{"formula": "Ca9Cd2CoZr12O36", "sg": "P1", "xc": "DFT-r2SCAN", "volume per atom [Å3/atom]": 13.4}
{"formula": "CuRu2O6", "sg": "Immm", "xc": "r2SCAN+U", "volume per atom [Å3/atom]": 10.9}
{"formula": "hexagonal Nb3GeC2", "sg": "P63/mmc, no. 194", "xc": "DFT-r2SCAN", "volume per atom [Å3/atom]": 13.3}
{"formula": "LiGeSeS", "sg": "P-1", "xc": "r2SCAN+D4", "volume per atom [Å3/atom]": 22.2}
{"formula": "tetragonal W4Ta", "sg": "I4/mmm, no. 139", "xc": "DFT-r2SCAN", "volume per atom [Å3/atom]": 16.3}
{"formula": "monoclinic In14Zn9Te6Se24", "sg": "C2, no. 5", "xc": "r2SCAN+rVV10", "volume per atom [Å3/atom]": 28.4}
{"formula": "Hf10C6As5", "sg": "P63/mmc", "xc": "DFT-r2SCAN", "volume per atom [Å3/atom]": 15.3}
{"formula": "rhombohedral Ag5Cu3Pt8", "sg": "R-3m, no. 166", "xc": "r2SCAN+rVV10", "volume per atom [Å3/atom]": 14.9}
{"formula": "hexagonal CuSr2AsTe", "sg": "P63/mmc, no. 194", "xc": "DFT-r2SCAN", "volume per atom [Å3/atom]": 27.8}
{"formula": "triclinic Pd3Fe7", "sg": "P-1, no. 2", "xc": "DFT-r2SCAN", "volume per atom [Å3/atom]": 13.0}
{"formula": "orthorhombic CuO2", "sg": "Pnnm, no. 58", "xc": "r2SCAN+U+rVV10", "volume per atom [Å3/atom]": 9.7, "experiment": "CuO2 (Fmmm): volume 18.93 Å³/atom (diffraction)"}
{"formula": "tetragonal Al2Th", "sg": "I41/amd, no. 141", "xc": "DFT-r2SCAN", "volume per atom [Å3/atom]": 23.6, "experiment": "Al2Th (P6/mmm): volume 23.13 Å³/atom (diffraction)"}
{"formula": "triclinic CuGdGe24Si32P5H", "sg": "P1, no. 1", "xc": "HSEsol", "volume per atom [Å3/atom]": 20.4}
{"formula": "cubic VMg6O8", "sg": "Fm-3m, no. 225", "xc": "r2SCAN+U", "volume per atom [Å3/atom]": 9.9}
{"formula": "Ca3AgAlAs2Se2", "sg": "P21/c", "xc": "DFT-HSE06", "volume per atom [Å3/atom]": 23.9}
{"formula": "monoclinic Cd2Si2AsP3", "sg": "C2, no. 5", "xc": "DFT-r2SCAN", "volume per atom [Å3/atom]": 21.9}